GW (G0W0@PBE) predicts that tetragonal SrPbZrTiO6 [P4mm, No. 99] has a calculated smallest direct gap of 4.048 eV.
HSEsol predicts that ScGe2SbTe5 [P3m1] has a calculated smallest direct gap of 0.667 eV.
RPBE predicts that monoclinic HfGeSi4N8 [Pm, No. 6] (+2.25% uniaxial strain along [010], other dimensions held) has a calculated smallest direct gap of 2.913 eV.
RPBE gives monoclinic TiSi2O6 [C2, No. 5] a calculated smallest direct gap of 4.386 eV.
PBE+D3(BJ) predicts that monoclinic BeHgZn2Te4 (beryllium mercury zinc telluride) [C2, No. 5] has a calculated smallest direct gap of 1.086 eV.
GW (G0W0@PBE) gives zinc-blende indium(III) phosphide [F-43m, No. 216] (-1% biaxial strain in the (001) plane) a calculated smallest direct gap of 1.053 eV. Experiment gives unstrained InP (zincblende, F-43m) a band gap of 1.34 eV (300 K, direct).
HSE06@PBE predicts that tetragonal ordered Ge0.5Si0.5O2 [P-42_1m, No. 113] (+1% uniaxial strain along [001]) has a calculated smallest direct gap of 4.838 eV.
HSE06@PBE predicts that monoclinic GeC5Si2 [Cm, No. 8] (+2% uniaxial strain along [100], other dimensions held) has a calculated smallest direct gap of 2.541 eV.
HSE06@PBE gives 4H-zinc sulphide a calculated smallest direct gap of 3.174 eV. In the lab, it shows a band gap of 3.85 eV (4H).
GLLB-SC gives rhombohedral WO3 (tungsten(VI) oxide) [R-3c, No. 167] a calculated smallest direct gap of 2.111 eV. As measured, WO3 (P21/c) has a smallest direct gap of 3.5 eV (direct optical gap, photoelectrochemical).
WC gives tetragonal Rb2CaH4 (rubidium calcium hydride) [I4/mmm, No. 139] (-1% biaxial strain in the (110) plane) a calculated smallest direct gap of 3.160 eV.
PBEsol+D3(BJ) gives Mg2InAl3O8 [Cm] (-2.4% biaxial strain in the (100) plane, other dimensions held) a calculated smallest direct gap of 3.410 eV.
HSE06@PBE gives a sheet of Bi3SbTe6 a calculated smallest direct gap of 1.519 eV.
HSE06 predicts that cubic ReSTe [F-43m, No. 216] has a calculated smallest direct gap of 1.156 eV.
HSE06 predicts that a free-standing 2D crystal of GeBi2SeTe3 has a calculated smallest direct gap of 0.732 eV.
WC gives rhombohedral ordered In0.5Ga1.5O3 [R3, No. 146] (+3% biaxial strain in the (0001) plane) a calculated smallest direct gap of 2.000 eV. As measured, In0.5Ga1.5O3 (alloy, monoclinic beta-Ga2O3 type (dominant), C2/m) has a band gap of 4.55 eV (film).
PBE+D3 predicts that rutile-type magnesium fluoride (+1.6% biaxial strain in the (001) plane) has a calculated smallest direct gap of 6.758 eV. Experimentally, unstrained MgF2 (P42/mnm) has a band gap of 12.2 eV.
RPBE predicts that a free-standing 2D crystal of ordered CdSe0.5Te0.5 (remark: doubtful: the gap is so narrow that the bands may be crossed or inverted) has a calculated smallest direct gap of 0.082 eV.
LDA predicts that Tl2In2IClBr2 [P4mm] has a calculated smallest direct gap of 0.685 eV.
PBEsol0 gives trigonal Si3Ge2Sn [P3m1, No. 156] (+2.4% biaxial strain in the (0001) plane) a calculated smallest direct gap of 0.996 eV.
HSE06@PBE gives monoclinic ordered Sn0.5GeSi1.5N4 [Pm, No. 6] (+2% uniaxial strain along [001], other dimensions held) a calculated smallest direct gap of 3.556 eV.
HSE06@PBE gives orthorhombic ordered GaP0.5As0.5 [Cmm2, No. 35] (-3% uniaxial strain along [100]) a calculated smallest direct gap of 1.833 eV. Measurements on GaP0.5As0.5 (alloy, F-43m) find a smallest direct gap of 2.04 eV (polycrystal, 1e+17 carriers per cm³, 300 K, electroreflectance).
HSE06@PBE predicts that trigonal GeBi3InTe7 [P3m1, No. 156] (at 2 GPa) has a calculated smallest direct gap of 0.790 eV.
GW (G0W0@PBE) predicts that cubic calcium titanium oxide [Pm-3m, No. 221] (+2% biaxial strain in the (001) plane, other dimensions held) has a calculated smallest direct gap of 3.645 eV. When unstrained CaTiO3 (orthorhombic perovskite, Pnma) is measured, the smallest direct gap is 3.5 eV (Gamma-Gamma, approximate).